DFT results

At the r2SCAN+SOC level, Cs4Tl2Rh2BrCl11 in Pm (middle pair) shows a calculated width of the largest electronic gap close to E_F of 1.625 eV and a calculated E_LUMO − E_HOMO of 1.625 eV.
According to HSE06+D3(BJ), a neutral sulfur interstitial (S_i) in Hf2Zr2S5Se3 in P3m1 (36-atom cell) has a calculated width of the largest electronic gap close to E_F of 1.144 eV and a calculated E_LUMO − E_HOMO of 1.144 eV.
According to EV93, ordered Hg0.25Zn0.75Se in Cm has a calculated width of the largest electronic gap close to E_F of 1.016 eV and a calculated E_LUMO − E_HOMO of 1.016 eV.
At the r2SCAN meta-GGA level, a neutral O vacancy (site 3 of 4) in ScAgV2O7 in C2 (33-atom cell) shows a calculated width of the largest electronic gap close to E_F of 1.371 eV and a calculated E_LUMO − E_HOMO of 0.337 eV.
According to HSE06 hybrid DFT, In3Ga2P4As in I-4m2 has a calculated width of the largest electronic gap close to E_F of 1.388 eV and a calculated E_LUMO − E_HOMO of 1.388 eV.
According to WC, Sc substituting for Sr in Sr2OsO6 in P-3 (1 in 6) has a calculated width of the largest electronic gap close to E_F of 1.007 eV and a calculated E_LUMO − E_HOMO of 0.000 eV.
At the HSE06 hybrid DFT level, ScGa3Al2N6 in R3 shows a calculated width of the largest electronic gap close to E_F of 3.977 eV and a calculated E_LUMO − E_HOMO of 3.977 eV.
According to HSE06 hybrid DFT, a neutral tantalum vacancy defect (Vac_Ta) in TaRhCuGa in F-43m (32-atom cell) has a calculated width of the largest electronic gap close to E_F of 0.379 eV and a calculated E_LUMO − E_HOMO of 0.000 eV.
According to GGA-PBEsol, hafnium replacing silver (Hf_Ag) in chalcopyrite silver gallium telluride (1 in 8) (remark: doubtful) has a calculated width of the largest electronic gap close to E_F of 0.289 eV. Measurements on undoped AgGaTe2 (chalcopyrite, I-42d) find a band gap of 1.35 eV.
At the DFT-LDA level, niobium replacing titanium (Nb_Ti) in Cs2TiP2 in Ibam (1 in 6) (remark: doubtful) shows a calculated width of the largest electronic gap close to E_F of 0.226 eV.
According to HISS, nitrogen replacing oxygen (N_O) (site 2 of 5) in Y2VO5 in C2/c (1 in 20) has a calculated width of the largest electronic gap close to E_F of 4.019 eV, a calculated E_LUMO − E_HOMO of 4.019 eV, a net magnetic moment of the simulation cell (spin only) of 3 μB and a maximum spin magnetic moment on a single atom of 0.784 μB.
According to r2SCAN+D3(BJ)-ATM, ilmenite-type zinc metatitanate in R-3 has a calculated width of the largest electronic gap close to E_F of 3.481 eV and a calculated E_LUMO − E_HOMO of 3.481 eV. As measured, ZnTiO3 (R-3) has a band gap of 3.1 eV.
At the r2SCAN+rVV10 level, a neutral technetium antisite on the lithium site (Tc_Li) in LiCa2TcH6 in Fm-3m (40-atom cell) shows a calculated width of the largest electronic gap close to E_F of 1.038 eV and a calculated E_LUMO − E_HOMO of 1.038 eV.
At the HSE06 hybrid DFT level, chalcopyrite copper indium diselenide in I-42d shows a calculated width of the largest electronic gap close to E_F of 0.778 eV and a calculated E_LUMO − E_HOMO of 0.778 eV. In the lab, it shows a band gap of 1.05 eV (optical absorption).
According to DD-r2SCANH, Zr substituting for Ta in Ta2W2O11 in R-3m (1 in 4) has a calculated width of the largest electronic gap close to E_F of 4.085 eV, a calculated E_LUMO − E_HOMO of 0.000 eV, a net magnetic moment of the simulation cell (spin only) of 1 μB and a maximum spin magnetic moment on a single atom of 0.347 μB.
At the GGA-PBEsol level, a two-dimensional structure of Cu2CrS4 shows a calculated width of the largest electronic gap close to E_F of 0.357 eV and a calculated E_LUMO − E_HOMO of 0.357 eV.
At the r2SCAN+D3(BJ) level, Sn substituting for Sb in Ga4P3Sb in P1 (1 in 4) shows a calculated width of the largest electronic gap close to E_F of 0.250 eV and a calculated E_LUMO − E_HOMO of 0.000 eV.
According to HSE06 hybrid DFT, Mo2SSeTe2 in Pm has a calculated width of the largest electronic gap close to E_F of 1.109 eV and a calculated E_LUMO − E_HOMO of 1.109 eV.
According to DFT-LDA, zinc dibromide in I-42d has a calculated width of the largest electronic gap close to E_F of 2.998 eV and a calculated E_LUMO − E_HOMO of 2.998 eV.
At the BLYP level, GaAlB2P4 in Cm shows a calculated width of the largest electronic gap close to E_F of 0.889 eV and a calculated E_LUMO − E_HOMO of 0.889 eV.
At the DFT-LDA level, tin replacing germanium (Sn_Ge) in scheelite-type zirconium germanate (1 in 4) shows a calculated width of the largest electronic gap close to E_F of 3.872 eV and a calculated E_LUMO − E_HOMO of 3.872 eV.
At the B1WC level, lead replacing lithium (Pb_Li) (6-fold site) in ordered Cs0.4Li0.6At in C2/m (1 in 9) shows a calculated width of the largest electronic gap close to E_F of 2.401 eV, a calculated E_LUMO − E_HOMO of 1.470 eV, a net magnetic moment of the simulation cell (spin only) of 1 μB and a maximum spin magnetic moment on a single atom of 0.302 μB.
At the r2SCAN meta-GGA level, LiFeMoO4Cl in P21/m shows a calculated width of the largest electronic gap close to E_F of 1.017 eV and a calculated E_LUMO − E_HOMO of 0.392 eV.
According to DD-r2SCANH, ordered In0.25Al0.75P in Pm has a calculated width of the largest electronic gap close to E_F of 2.498 eV and a calculated E_LUMO − E_HOMO of 2.498 eV.